First-principles data

crystal	space group	case	theory	remark	result	lab value
Cu2CdGeSe2Te2	Fmm2	-2.4% uniaxial strain along [100], other dimensions held	BEEF-vdW	-	N(E) within ~0.2 eV of EF 0.066 states/eV per atom; strain-induced change in total energy 4.015 meV/atom; axial stress under uniaxial loading (tensile positive) -1.922 GPa	-
MgCd4O5	I4/m	-2% uniaxial strain along [100]	r²SCAN	-	strain-induced change in total energy 2.569 meV/atom; axial stress under uniaxial loading (tensile positive) -3.252 GPa	-
Cd7BeS6Se2	P3m1	-	r²SCAN	-	average electron effective mass 0.16 mₑ	-
LiLa2FeO6	R-3	-3% biaxial strain in the (11-20) plane	MACE-MPA-0 (machine-learned potential)	not the ground state	strain-induced change in total energy 14.26 meV/atom; average in-plane stress (σxx + σyy)/2 (tensile > 0) -6.785 GPa	-
LaMnPdSb2	P4/nmm	-	LDA+SOC	-	N(E) within ~0.2 eV of EF 0.721 states/eV per atom; largest local magnetic moment (spin contribution) 2.947 μB; max. abs. orbital moment on a single atom 0.055 μB	-
GaAlS3	Cmc21	-	LDA	doubtful: it includes the strain energy of another functional's geometry	formation energy from the elements -1.00 eV/atom	-
Pd9AgBi2	P4/mmm	at 6 GPa	vdW-DF-C09	-	N(E) within ~0.4 eV of EF 0.628 states/eV per atom	-
C3Br6	P-1	-	PET-OMAD-S+D3(BJ) (machine-learned potential)	-	cell volume per atom 23.4 Å³ per atom	-
CrFePt6	P4/mmm	-	LDA (VWN)	-	N(E) within ~0.2 eV of EF 1.345 states/eV per atom; degree of spin polarisation around EF 22.50 %; largest local magnetic moment (spin contribution) 3.198 μB	-
Ti3Co3Al2	R32	-	LDA	-	N(E) within ~0.2 eV of EF 0.959 states/eV per atom	-
HgMgSe2	Cmc21	-	PBEsol	-	formation energy from the elements -0.63 eV/atom	-
Re3Fe7Ni2Pd2	P4mm	-	SevenNet-0 (machine-learned potential)	doubtful: it relaxed to a cell whose proportions differ from the given one's by over 8%	softest optical mode frequency at q = 0 (negative if unstable) 33.76 cm-1	-
MnCo3Pt2Ni2	P-4m2	-	PBEsol+SOC	-	N(E) within ~0.2 eV of EF 1.095 states/eV per atom; largest local magnetic moment (spin contribution) 3.236 μB; max. abs. orbital moment on a single atom 0.075 μB	-
Fe5PbAl4	P4/mmm	-	OFR2	doubtful: it includes the strain energy of another functional's geometry	formation energy from the elements -0.04 eV/atom	-
carbon dioxide-III	-	-	LDA	doubtful: it includes the strain energy of another functional's geometry	energy difference ΔE with respect to the P42/mnm phase 1.57 meV/atom	-
SnSi4	Imm2	-	HSE06	-	calculated bandgap 0.81 eV	-
Pb2CdBeS4	P3m1	on the lattice of Pb2CdBeSe4	HSE06	-	calculated bandgap 1.62 eV	-
Ba6SnO8	Fm-3m	-3% biaxial strain in the (001) plane	r²SCAN	-	average in-plane stress (σxx + σyy)/2 (tensile > 0) -5.252 GPa	-
Co4Ni5Pt	Amm2	-	r²SCAN	-	formation energy from the elements -0.05 eV/atom	-
TlAsP2S6	P21	-	r²SCAN	-	calculated direct gap Eg,dir 2.307 eV	-
L12 trinickel aluminide	-	-	LDA	-	N(E) within ~0.2 eV of EF 1.054 states/eV per atom; average Fermi velocity 2.208 10⁵ m/s; degree of spin polarisation around EF -18.65 %; largest local magnetic moment (spin contribution) 0.161 μB	ordered moment = 0.075 μB (cubic Cu3Au type (L1_2), for Ni, magnetisation)
CrPd8	I4/mmm	no spin	PBEsol	-	cell volume per atom 14.2 Å³ per atom	-
copper selenophosphate	I-42m	-	HSE06	-	formation energy from the elements -0.27 eV/atom	-
Au8Sn3	C2/m	-	SevenNet-0 (machine-learned potential)	doubtful: it relaxed to a cell whose proportions differ from the given one's by over 8%	cell volume per atom 20.5 Å³ per atom	-